{"compound": "RuHfCa2O6", "space_group": "C2/m", "method": "SevenNet-l3i5 (machine-learned potential)", "volume per atom [Å^3/atom]": 12.5}
{"compound": "SrTiO3", "space_group": "P3m1", "method": "DFT-PBE", "heat of formation [eV per atom]": -2.73, "measured": "SrTiO3 (perovskite, Pm-3m): formation enthalpy = -1653 kJ/mol (galvanic cell measurements)"}
{"compound": "ordered Ba0.5Sr0.5Zr0.5Ti0.5O3", "space_group": "Pmm2", "method": "DFT-PBEsol", "heat of formation [eV per atom]": -3.30}
{"compound": "Ni2Te3O8", "space_group": "C2/c", "method": "PBE+U", "volume per atom [Å^3/atom]": 14.7}
{"compound": "ordered Co2Ge0.5Si0.5", "space_group": "P-6m2", "method": "DFT-PBE", "volumetric mass density [g/cm3]": 8.370, "avg. NN distance rNN [angstrom]": 2.328, "lattice parameter a [angstrom]": 3.944, "c-axis lattice parameter [angstrom]": 4.956, "mean first-shell distance ⟨R⟩ for the Co site [angstrom]": 2.523}
{"compound": "InSbTe3", "system": "atomically thin sheet, strained +1.6% along both in-plane axes", "method": "DFT-PBEsol", "avg. NN distance rNN [angstrom]": 2.966, "thickness t measured between outermost atomic centres [angstrom]": 6.934, "min. Te–1NN distance [angstrom]": 2.870, "maximum first-shell bond length around tellurium [angstrom]": 3.138}
{"compound": "HgSO4", "space_group": "F-43m", "method": "DFT-PBEsol", "computed Eg (direct) [eV]": 1.583}
{"compound": "L10 ZnPt", "system": "under an applied pressure of 6 GPa", "method": "PBE+SOC", "mean density of states in a window of roughly ±0.2 eV centred on EF [states/eV per atom]": 0.221, "mean magnitude of the group velocity on the Fermi surface [10⁵ m/s]": 10.89}
{"compound": "CrSeO4", "space_group": "C2/c", "system": "keeping the PdSeO4 lattice", "method": "revPBE", "max. atomic spin moment ms [μ_B]": 3.641}
{"compound": "Au3AsS3", "space_group": "R3c", "method": "DFT-r2SCAN", "remark": "doubtful: it includes the strain energy of another functional's geometry", "heat of formation [eV per atom]": -0.10}
{"compound": "FeBiO3", "space_group": "R3c", "system": "under an applied pressure of 5 GPa", "method": "r2SCAN+rVV10", "bulk modulus K [GPa]": 155, "measured": "FeBiO3 (R3c) at ambient pressure: bulk modulus = 100 GPa (powder, synchrotron XRD in a diamond anvil cell at room temperature)"}
{"compound": "Nowotny–Juza ZnLiP", "method": "DFT-PBE", "bulk modulus K [GPa]": 64}
{"compound": "Sn5Ge11", "space_group": "Pm", "system": "+1.6% biaxial strain in the (001) plane, other dimensions held", "method": "GFN1-xTB (tight binding)", "E(ε) − E(0) [meV/atom]": 5.245, "average in-plane normal stress (+ tensile, − compressive) [GPa]": 1.885}
{"compound": "SnSi3", "space_group": "P3m1", "system": "+2.4% uniaxial strain along [1-100]", "method": "DFT-PBEsol", "remark": "without LO-TO splitting", "highest phonon wavenumber at q = 0 (without LO–TO splitting) [cm^-1]": 454}
{"compound": "Ag2Y", "space_group": "P6/mmm", "method": "WC", "mean density of states in a window of roughly ±0.2 eV centred on EF [states/eV per atom]": 0.705, "mean magnitude of the group velocity on the Fermi surface [10⁵ m/s]": 5.036}
{"compound": "AlIn2Cu3O6", "space_group": "P-3m1", "system": "-0.5% (10-10) biaxial strain", "method": "SevenNet-l3i5 (machine-learned potential)", "E(ε) − E(0) [meV/atom]": 0.559, "average in-plane normal stress (+ tensile, − compressive) [GPa]": -1.401}
{"compound": "Li6BSi2", "space_group": "P-62m", "method": "PET-OMat-S (machine-learned potential)", "volume per atom [Å^3/atom]": 13.1}
{"compound": "ordered AlSb0.75As0.25", "space_group": "P-43m", "method": "B3PW91", "computed Eg (direct) [eV]": 2.134}
{"compound": "Li3AsO4", "space_group": "Pmn21", "system": "under biaxial strain of +1.5% in the (001) plane, other dimensions fixed", "method": "HSE06@PBE", "computed E_gap [eV]": 5.94}
{"compound": "MoSeTe", "space_group": "P-3m1", "method": "rVV10", "volume per atom [Å^3/atom]": 23.9}
{"compound": "zinc-blende InAs", "space_group": "F-43m", "system": "+1.5% uniaxial strain along [111]", "method": "DFT (LDA)", "volume per atom [Å^3/atom]": 27.6, "measured": "unstrained InAs (F-43m): volume = 27.79 Å³/atom (diffraction)"}
{"compound": "ZnMg2O3", "space_group": "P-3m1", "system": "-0.75% (0001) biaxial strain", "method": "DFT-PBEsol", "min. optical phonon freq. at Γ (imag. as negative) [cm^-1]": 144.9, "average high-frequency dielectric constant": 3.697, "long-wavelength index of refraction (isotropic average)": 1.923, "birefringence (ne − no)": -0.016}
{"compound": "NbPb2ScO6", "space_group": "Pmm2", "method": "DFT-PBE", "remark": "doubtful", "orientationally averaged effective hole mass (harmonic average) [m_e]": 0.617}
{"compound": "ordered ScTa0.5Nb0.5O4", "space_group": "Immm", "method": "r2SCAN+rVV10", "remark": "doubtful: it includes the strain energy of another functional's geometry", "heat of formation [eV per atom]": -3.40}